With DFT (PBEsol), we obtain for a neutral missing vanadium atom in cubic AgTlVF₆ (space group #216) (calculated in a cell of 36 atoms) a density of states within about 0.4 eV of the Fermi level of 0.531 states/eV per atom, a spin polarisation near the Fermi level of -10.33 %, a net spin moment of the cell of 0.999 μB and a largest spin moment on one atom of 0.188 μB.
With HSE06 hybrid DFT, we obtain for hexagonal Sc₃RuCo₂Sn₃ (space group #189) (remark: doubtful) a largest spin moment on one atom of 1.570 μB.
With DFT (PBEsol), we obtain for a neutral missing indium atom (site 4 of 5) in trigonal In₅AlN₅As (space group #156) (calculated in a cell of 36 atoms) (remark: doubtful: the moment doesn't fit the electron count, so bands are partly filled on this k-mesh) a net spin moment of the cell of 0.625 μB and a largest spin moment on one atom of 0.093 μB.
Experiment gives Rb2ZrCl4Br2 (alloy, Fm-3m) an optical gap of 3.78 eV (optical band gap). Calculations on monoclinic Rb₂ZrCl₄Br₂ (space group #12) with HSEsol yield a calculated smallest direct gap of 4.502 eV.
With DFT (PBEsol), we obtain for a neutral F vacancy (site 1 of 2) in Fr2AsOF5 (space group I4mm) (36-atom cell, from the pure elements) (remark: doubtful: the cell isn't fully relaxed) a defect formation energy of 3.92 eV.
Calculations on gold at the indium position in tetragonal Ag₉ZnIn₂ (space group #123) (1 out of 4) with DFT-LDA yield a density of states within about 0.4 eV of the Fermi level of 0.285 states/eV per atom.
Calculations on a neutral missing strontium atom in tetragonal SrTe₂ (space group #140) (48-site supercell, μ_Te at the Te-rich limit) with r²SCAN+D4 yield a defect formation energy of 0.83 eV.
Calculations on orthorhombic ZrRhAs (space group #62) with WC (remark: doubtful) yield a density of states within about 0.4 eV of the Fermi level of 0.316 states/eV per atom.
Calculations on tetragonal WMo₂Cr (space group #123) with r²SCAN-L yield a density of states within about 0.4 eV of the Fermi level of 0.700 states/eV per atom.
With DFT (PBEsol), we obtain for sodium at the strontium position (next to 8 Ag and 4 Zn) in orthorhombic Sr₂Ag₃Zn (space group #69) (1 out of 12) a density of states within about 0.4 eV of the Fermi level of 0.479 states/eV per atom.
Calculations on Cd2Zn4SeTe5 (space group P1) with r2SCAN meta-GGA yield a lattice constant a of 4.365 Å, a lattice constant b of 7.614 Å and a lattice constant c of 11.55 Å.
Calculations on the (100) facet of monoclinic PtPd₈Zn₂ (space group #12) (6.7 Å slab) with DFT-LDA yield a work function of 4.82 eV.
With DFT-LDA, we obtain for tin at the magnesium position in tetragonal BaMg₂Ge₂ (space group #139) (1 out of 10) a density of states within about 0.4 eV of the Fermi level of 0.406 states/eV per atom.
With DFT (PBEsol), we obtain for monoclinic MgHgCu₈P₄ (space group #12) an energy of formation of -0.07 eV/atom.
Calculations on a sheet of trigonal PtSeTe (space group #164) (number of layers: 3) with r2SCAN meta-GGA yield a work function of 5.19 eV.
With HSE06 hybrid DFT, we obtain for orthorhombic AlInSb₂ (space group #38) a calculated band gap of 0.00 eV.